Computed values

When the (100) facet of TiW2 (Fmmm, No. 69) (7.8 Å thick layer) is calculated with PET-MAD-S 1.6 (machine-learned potential), the surface energy γ is 3.44 J m⁻².

When the (100) facet of SrAu2As2 (P4/nmm, No. 129) (4.5 Å thick layer) is calculated with PET-OMAD-S (machine-learned potential), the surface energy γ is 0.53 J m⁻².

When sulfur at the selenium position (SSe) in WMoSe2Te2 (P-6m2, No. 187) (sublattice concentration 1/8) is calculated with vdW-DF-cx (remark: doubtful: it includes the strain energy of another functional's geometry), the substitution energy E_sub is -0.67 eV.

We ran rev-vdW-DF2 on the (001) facet of Co2Cu (P2/m, No. 10) (6.1 Å thick layer) and found that its workfunction is 5.13 eV.

We ran PBE+D3(BJ) on WMoS4 (Cm, No. 8) and found that its a-axis length is 12.15 angstrom, its cell length b is 3.154 angstrom, its lattice parameter c is 10.93 angstrom, its density is 6.542 g/cm^3, its mean nearest-neighbour distance is 2.401 angstrom and its lattice angle β of the conventional cell is 98.62 deg.

When a neutral P vacancy (site 4 of 5) in Ga4AlP5 (Cm) (30-atom cell) is calculated with DFT-LDA, the computed largest spacing between adjacent energy levels near the Fermi level is 0.795 eV and the computed highest occupied to lowest unoccupied eigenvalue gap is 0.000 eV.

We ran HSE06@PBE on a 2D slab of brucite MgH2O2 (P-3m1, No. 164) (1-layer-thick film) and found that its VBM depth below vacuum is 5.95 eV.

When substitutional lead (PbSn) in β-Sn (I4_1/amd, No. 141) (doped with 3.12% lead) is calculated with DFT (PBEsol), the electronic density of states near the Fermi level (within about 0.4 eV) is 0.507 states/eV per atom.

We ran DFT (PBE) on Al6As3SbP2 (Cm) and found that its computed band gap is 1.23 eV.

We ran DFT (PBEsol) on ScCuO2 (C2/m) and found that its volume is 12.6 Å^3/atom. When ScCuO2 (P63/mmc) is measured, the volume is 12.79 Å³/atom (300 K, diffraction).

When a neutral zinc-site vacancy (VZn) (site 2 of 2) in 4H-ZnS (Zn-rich environment, 32 atoms per supercell) is calculated with DFT-LDA (remark: doubtful: it includes the strain energy of another functional's geometry), the E_form is 4.30 eV.

When HfTiS4 (P2_12_12, No. 18) is calculated with SevenNet-l3i5 (machine-learned potential), the E_f is -1.30 eV per atom.